InGaAlSb3 (P3m1) | PBEsol | B0 49 GPa
SnSi2O6 (C222) | PBE | effective mass of electrons 0.64 m₀
ordered Sn0.4Ge0.6 (Cm) | r2SCAN | shortest Ge–neighbor distance in the first coordination shell 2.457 angstrom | longest center-to-vertex distance in the Ge coordination polyhedron 2.685 angstrom
Zr2CSn MAX phase, biaxially strained by -0.75% in the (0001) plane | r2SCAN | density of states within about 0.2 eV of the Fermi energy 0.390 states/eV per atom | strain energy Es 1.659 meV atom⁻¹ | half-trace of the in-plane stress tensor (compression negative) -1.825 GPa
GeHfO3 (Pm-3m) | SevenNet-0 (machine-learned potential) | cell volume per atom 13.7 A^3/atom
Mn6InSb (P-6m2), magnetic moments reversed on every other (0001) plane | MS2 | density of states within about 0.2 eV of the Fermi energy 0.532 states/eV per atom | highest spin moment of any atom 2.149 μ_B
ordered Ge0.5Sn0.5S2 (I-4) | r2SCAN | cell volume per atom 26.5 A^3/atom
NaAlTe2 (Amm2) | PBE+D3(BJ) | E_f -0.43 eV atom⁻¹
Fe2PtPd3Ni2 (Amm2) | PET-OMat-S (machine-learned potential) | cell volume per atom 13.6 A^3/atom
Ti3WSi4 (Pm) | PBE (remark: doubtful: it includes the strain energy of another functional's geometry) | E_f -0.57 eV atom⁻¹
PbSnSe2Te, sheet | LDA (VWN) (remark: doubtful: the average over energy may be far from the value at the Fermi level itself, and can even change the other way) | density of states within about 0.2 eV of the Fermi energy 0.481 states/eV per atom
Ba2ZrPbO6 (P4/mmm), biaxially strained by +0.5% in the (110) plane | PBE | ε⊥ (normal to the (110) plane) -0.300 %
MoReS4 (P-6m2) | rev-vdW-DF2 | total magnetic moment per atom 0.07 Bohr magnetons per atom
MnSe2 (Fd-3m), in the MnS2 lattice | PBE | total magnetic moment per atom 0.89 Bohr magnetons per atom; vs lab value: MnSe2 (P-3m1): saturation moment per atom = 1.3 μB (monolayer, film, approximate, MBE-grown on GaSe-seeded GaAs)
Ti3HfCP3 (R3m), uniaxial [0001] strain of -3% | PET-OMat-S (machine-learned potential) | cell volume per atom 14.6 A^3/atom
NbW3S2Se6 (P3m1), biaxially strained by +1.2% in the (0001) plane | r2SCAN+D3(BJ) | a-axis length 3.343 angstrom | lattice parameter c 25.49 angstrom | volumetric mass density 7.957 g/cm^3 | nearest-neighbor distance averaged over all atoms 2.515 angstrom | shortest Se–neighbor distance in the first coordination shell 2.538 angstrom | longest center-to-vertex distance in the Se coordination polyhedron 2.574 angstrom
WTi3N4 (P-3m1) | LDA | E_f -1.60 eV atom⁻¹
HgBr2, sheet | r2SCAN | ionization potential (IP) 7.32 eV
ZrTe2 (P-3m1), biaxially strained by +3% in the (0001) plane | r2SCAN | density of states within about 0.2 eV of the Fermi energy 0.204 states/eV per atom | Fermi velocity averaged over the Fermi surface 4.235 10⁵ m/s
Al2GaAs3 (I-4m2), biaxially strained by +1% in the (110) plane | SevenNet-l3i5 (machine-learned potential) (remark: without LO-TO splitting) | highest-frequency Γ mode without LO–TO splitting 363 cm^-1
ordered Ge0.75Si0.25 (R3m) | PET-MAD-S 1.6 (machine-learned potential) | cell volume per atom 22.1 A^3/atom
HfSiTe (P4/nmm) | PBE+D3(BJ) | cell volume per atom 20.9 A^3/atom; vs lab value: volume = 21.84 Å³/atom (diffraction)
wurtzite InSb | PET-OMAD-S (machine-learned potential) (remark: without LO-TO splitting) | highest-frequency Γ mode without LO–TO splitting 174 cm^-1; vs lab value: InSb (F-43m): highest zone-centre phonon = 179.5 cm⁻¹ (300 K, THz-TDS and far-FTIR reflectivity)
WS2 (P6_3/mmc), biaxially strained by +4.5% in the (0001) plane | GFN1-xTB (tight binding) | cell volume per atom 18.3 A^3/atom; vs lab value: unstrained WS2 (P63/mmc): volume = 17.68 Å³/atom (diffraction)
HfTaNb2C4 (Cmmm), pressurized to 1.5 GPa | MACE-MPA-0 (machine-learned potential) | cell volume per atom 11.5 A^3/atom
AlBN2 (Imm2), uniaxial [010] strain of -0.8% | r2SCAN+D3(BJ)-ATM | theoretical Eg 2.96 eV
Ti2TaC2N (I4mm) | PET-OMat-S (machine-learned potential) | cell volume per atom 10.4 A^3/atom
Zr2AgC (P6_3/mmc) | PET-OMat-S (machine-learned potential) | B0 110 GPa
HfSn3S8 (I-42m) | r2SCAN (remark: doubtful: it includes the strain energy of another functional's geometry) | E_f -0.62 eV atom⁻¹
GeSn2C2 (R3m) | r2SCAN+rVV10 | density of states within about 0.2 eV of the Fermi energy 0.274 states/eV per atom
TlRbAu2O4 (Amm2), in the CsRbAu2O4 lattice | PBEsol | nearest-neighbor distance averaged over all atoms 2.208 angstrom | Tl-site bond length averaged over the 6 nearest neighbours 3.002 angstrom
trigonal Se (P3_221) | PBE+D3(BJ) | lowest zone-centre optic mode frequency (negative when imaginary) 125.3 cm^-1